ordered In₀.₇₅Al₀.₂₅N (Cm), biaxially strained by +1.5% in the (001) plane by PET-OMAD-S (machine-learned potential) -> average volume per atom 14.4 A^3/atom
Ta₄WN₅ (P6̄m2), -2% [0001] uniaxial strain by PBEsol -> average volume per atom 10.4 A^3/atom
Ga3P2As (Imm2) by PBE -> average volume per atom 21.8 A^3/atom
ZnWO4 (P2/c), -1% biaxial strain in the (100) plane by PET-OMat-S+D3(BJ) (machine-learned potential) -> average volume per atom 11.2 A^3/atom; vs experiment: unstrained ZnWO4 (P2/c): volume 11.07 Å³/atom (293 K, diffraction)
WMoS₂Se₂ (P6̄m2), -1% [11̄00] uniaxial strain by PBE+D3(BJ) -> average volume per atom 18.3 A^3/atom
ordered CoHg₀.₅Cd₀.₅ (Fm3̄m) by MACE-MPA-0 (machine-learned potential) (remark: not the ground state) -> average volume per atom 15.6 A^3/atom
Ti₂TaNbN₄ (R3m) by PBEsol -> average volume per atom 9.9 A^3/atom
Zr₃Ti₄N₇ (Immm) by PBE -> average volume per atom 10.8 A^3/atom
CsCl-type iron monosilicide by r2SCAN -> average volume per atom 10.2 A^3/atom
tantalum(IV) selenide (TaSe₂) (R3̄m) by PBE+D3(BJ) -> average volume per atom 21.5 A^3/atom; vs experiment: TaSe2 (P63/mmc): volume 21.58 Å³/atom (diffraction)
K₂AuSbCl₆ (Fm3̄m) by PET-OMat-S (machine-learned potential) -> average volume per atom 30.5 A^3/atom
ordered Ge₀.₇₅Si₀.₂₅ (P3m1) by optB88-vdW -> average volume per atom 23.2 A^3/atom
W2Mo (P-3m1), -1.5% biaxial strain in the (0001) plane by PBEsol -> average volume per atom 15.3 A^3/atom
LiAg₂PS₄ (I4̄2m) by PET-OMat-S (machine-learned potential) -> average volume per atom 21.6 A^3/atom
MgSnO₂ (P4mm) by MACE-MPA-0+D3(BJ) (machine-learned potential) -> average volume per atom 17.1 A^3/atom
ordered PbS₀.₅Se₀.₅ (P3m1) by PBE -> average volume per atom 35.1 A^3/atom